HSEsol predicts that AcCsSe2 in P63/mmc has a computed E_g of 3.19 eV.
HSE06 gives SnPb4Se3Te2 in I4mm (biaxial ε_∥ = -2%, (001) plane) a computed E_g of 0.63 eV.
PBEsol+U+SOC gives InGd2O2 in I4/mmm a computed E_g of 0.00 eV.
r2SCAN predicts that ordered InSb0.5As0.5 in P-4m2 (uniaxially strained by +1% along [110]) has a computed E_g of 0.00 eV. As measured, InSb0.5As0.5 (alloy, zinc blende, F-43m) has a band gap of 0.11 eV (film, 5 K, magneto-infrared transmission).
HSE06 gives ordered Hf0.5Ti0.5Zr2Ga2 in P4/m a computed E_g of 0.00 eV.
PBEsol predicts that Ga3N2Sb in R3 has a computed E_g of 0.00 eV.
AM05 predicts that SnFe3 in P63/mmc (120° spin configuration) has a computed E_g of 0.00 eV.
HSE06+D3(BJ) gives GaAl2PAs2 in Imm2 (under +6.75% shear between [100] and [001]) a computed E_g of 1.69 eV.
r2SCAN predicts that V4S2Te3Se3 in Pm has a computed E_g of 0.00 eV.
HSE06+D3 predicts that HI in Pnma has a computed E_g of 4.91 eV.
PBEsol gives FeWV6 in Amm2 (biaxial ε_∥ = -0.5%, (001) plane) a computed E_g of 0.00 eV.
PBEsol+DMFT predicts that rhombohedral La2MnNiO6 in R-3 has a computed E_g of 2.69 eV. Experiment gives La2MnNiO6 (phase not stated) a band gap of 1.08 eV (direct).
vdW-DF-C09 gives RhBaSbO6 in P-31c (in the unit cell of BaRhBiO6) a computed E_g of 0.00 eV.
GW (G0W0@r²SCAN) predicts that ordered GaGeTe0.75S0.25 in Pm has a computed E_g of 1.12 eV.
HSE06 gives CdAg2SiSe3Te in Cm (P = 0.5 GPa) a computed E_g of 1.23 eV.
GW (G0W0@r²SCAN) predicts that In2Al2BP5 in Cm (-1.2% biaxial strain in the (010) plane) has a computed E_g of 1.46 eV.
PBEsol gives NaAgBaCoV2O8 in P3m1 a computed E_g of 0.00 eV.
PBEsol gives PbSn3O8 in Immm (in the unit cell of Mo3PbO8) a computed E_g of 0.44 eV.
HSE06 predicts that NaB6C in Amm2 (biaxial ε_∥ = +1%, (001) plane) has a computed E_g of 2.36 eV.
PBEsol gives ZnCu2SiS4 in Pc (uniaxially strained by -1% along [100]) a computed E_g of 1.73 eV. Experimentally, unstrained ZnCu2SiS4 (orthorhombic wurtz-stannite, Pmn21) has an optical gap of 3.25 eV (optical band edge).
HSE12 gives HgCaPH in R-3m a computed E_g of 1.68 eV.
HSE06 gives Ru2PtAl4 in R-3m a computed E_g of 0.00 eV.
MS0 gives Sb4MnSe8 in R-3m (+2.4% biaxial strain in the (0001) plane, other dimensions held) a computed E_g of 0.00 eV.
HSE06 predicts that CdRbCl2Br in P4/mmm (uniaxially strained by +1% along [001]) has a computed E_g of 2.64 eV.
r2SCAN gives Au4SrSb4 in I4/m a computed E_g of 0.00 eV.
r²SCANh predicts that Al2ZnO4 spinel (biaxial ε_∥ = +3.6%, (111) plane) has a computed E_g of 4.92 eV.
PBEsol predicts that Rb2O8IBr in I-4m2 (at 5 GPa) has a computed E_g of 2.28 eV.
HSE06+D3(BJ) predicts that AgSb2F12 in P-1 (+1.6% equibiaxial strain in (001), other strain components zero) has a computed E_g of 0.00 eV.
HSE06 predicts that TiWSr2O6 in C2/m (uniaxially strained by -0.8% along [100]) has a computed E_g of 0.00 eV.
LDA gives TiPdGe in P-62m (-1% uniaxial strain along [1-100]) a computed E_g of 0.00 eV.
PBEsol+DMFT predicts that MgMnCoPt in P42/mmc has a computed E_g of 0.00 eV.
HSE06 predicts that CdMoSr2O6 in Fm-3m has a computed E_g of 3.56 eV.